Simulation summary

compound, space group, system, functional, remark, result, lab value
Au6Ag5In (001), #71, thickness t = 18.2 Å, HSEsol, -, mean density of states in a window of roughly ±0.2 eV centred on E_F 0.241 states/eV per atom, -
orthorhombic WTe2, -, "ultrathin sheet, 1L nanosheet", rVV10, -, work function Φ 4.6 eV, "WTe2 (Pmn21): work function = 4.9 eV ((001) face, laser ARPES)"
Ti2NbZn, P4/mmm, "neutral Zn-on-Ti antisite, 32-atom cell", DFT-PBEsol, -, mean density of states in a window of roughly ±0.4 eV centred on E_F 1.020 states/eV per atom, -
L12 Pt3Ag, Pm-3m, "Li substituting for Pt, 1 in 24", DFT-HSE06, -, mean density of states in a window of roughly ±0.4 eV centred on E_F 0.582 states/eV per atom, -
GaAl5As6, #115, "neutral antisite Ga on the Al sublattice (site 2 of 3), calculated in a cell of 48 atoms", DFT-PBEsol, -, median optical excitation energy 4.203 eV, -
Ta2OsRu, C2, -, PET-MAD-S 1.6 (machine-learned potential), -, mean atomic volume 16 A^3/atom, -
RbLuO2 (11-20), #194, thickness t = 6.8 Å, vdW-DF-C09, -, theoretical lowest direct band-gap energy E_dir 2.039 eV, -
Ti4Mo3, -, "slab cut parallel to the (10-11) plane, approximately 11 Å thick, {433} in cubic notation", DFT-HSE06, -, mean density of states in a window of roughly ±0.2 eV centred on E_F 0.929 states/eV per atom, -
beta′-MoO3, #14, "Lu on the Mo site (site 1 of 2), 1 of 8 replaced", r2SCAN+rVV10, -, total spin magnetic moment of the cell 3 μ_B; max. atomic spin moment m_s 0.860 μ_B, -
CoCuAl4, #156, "neutral antisite Cu on the Al sublattice (next to 6 Al, 3 Co and 3 Cu), calculated in a cell of 24 atoms", DFT (LDA), -, mean density of states in a window of roughly ±0.4 eV centred on E_F 0.523 states/eV per atom; spin polarization near E_F -10.27 %; max. atomic spin moment m_s 0.558 μ_B, -
Ta2WGe3Si3 (001), #5, thickness t = 13.2 Å, DFT-HSE06, -, theoretical band gap 0.0 eV, -
ordered SnSTe0.5Se0.5, #26, -, rev-vdW-DF2, -, mean atomic volume 26 A^3/atom, -
Ta7Nb, I4/mmm, "(100) surface, 11.6 Å film", r2SCAN+SOC, -, work function Φ 4.8 eV, -
Ta4AlGe, #97, -, DFT-PBEsol, -, bulk modulus B 204 GPa, -
ordered BaS0.2Se0.8 (100), #71, thickness t = 6.9 Å, DFT-PBEsol, -, conduction band minimum below the vacuum level 2.5 eV, -
LaHg2Tl, #225, "neutral Tl monovacancy, pure-element reservoirs, 32-atom supercell", DFT-PBEsol, -, formation energy E_f 1.0 eV, -
Pd6Al5, #12, -, r2SCAN-L, -, mean density of states in a window of roughly ±0.4 eV centred on E_F 0.383 states/eV per atom, -
W3MoGe2Si6, C2/m, "As substituting for Si (next to 3 Mo, 5 Si and 2 W), 1 in 18", DFT-r2SCAN, -, substitution energy 1.1 eV, -
Y4AlS3, Cmmm, "O substituting for S (site 2 of 2), 1 in 12", DFT-PBEsol, -, mean density of states in a window of roughly ±0.4 eV centred on E_F 0.393 states/eV per atom, -
YS2, P-1, -, optB86b-vdW, -, theoretical band gap 1.9 eV, -
Cd2HgS3, #36, -, DFT-PBEsol, -, modulus of rigidity (Hill average) 16.82 GPa; Hill Young's modulus E_H 46.20 GPa; Poisson's ratio (Voigt–Reuss–Hill average) 0.373; longitudinal wave speed c_L in a polycrystal 3.790 km/s; transverse elastic wave velocity in the polycrystal 1.704 km/s; Debye temperature from elastic wave velocities 195.9 K, -
L12 TiPt3, #221, -, HSE12s, -, mean density of states in a window of roughly ±0.4 eV centred on E_F 0.372 states/eV per atom, -
K2IrO4, C2/m, -, OFR2, "doubtful: differences from other cells or methods may come from unequal k-meshes, smearings or other settings", max. atomic spin moment m_s 0.457 μ_B, -
Ti3CrAl2C2, P3m1, "neutral Al vacancy (next to 6 Al, 3 Cr and 3 Ti), 32-atom cell", mBEEF, -, mean density of states in a window of roughly ±0.4 eV centred on E_F 0.428 states/eV per atom; spin polarization near E_F 4.62 %; total spin magnetic moment of the cell 6.91 μ_B; max. atomic spin moment m_s 2.147 μ_B, -
ordered Sn0.5Si0.125Ge0.375, #156, -, GFN1-xTB (tight binding), -, mean atomic volume 28 A^3/atom, -
ordered In0.125Ga0.625Al0.25N, #21, "neutral Ga monovacancy (site 2 of 3), calculated in a cell of 32 atoms", DFT (LDA), -, total spin magnetic moment of the cell 3 μ_B; max. atomic spin moment m_s 0.736 μ_B, -
Fe5Co4Ge, #12, -, DFT-r2SCAN, -, ΔE_f -0.2 eV atom⁻¹, -
ZnSnSbBi, -, "slab cut parallel to the (11-20) plane, around 9 Å in thickness, indices relative to the ordered structure's axes, outermost Bi exchanged for P", DFT (LDA), -, theoretical band gap 0.3 eV, -
LiBa2CuP2 (11-20), #187, thickness t = 10.7 Å, DFT-HSE06, -, ionization energy 3.3 eV, -
Fe2Al3, #139, -, DFT-r2SCAN, -, net magnetic moment μ 0.0 μ_B/atom, -
Sr2RuTlO6, C2/m, "Ba substituting for Sr, 1 in 6", DFT-r2SCAN, not the ground state, total spin magnetic moment of the cell 9 μ_B; max. atomic spin moment m_s 1.775 μ_B, -
TaWMo2, #44, -, DFT-PBEsol, without LO-TO splitting, ω_max(Γ) 263 cm-1, -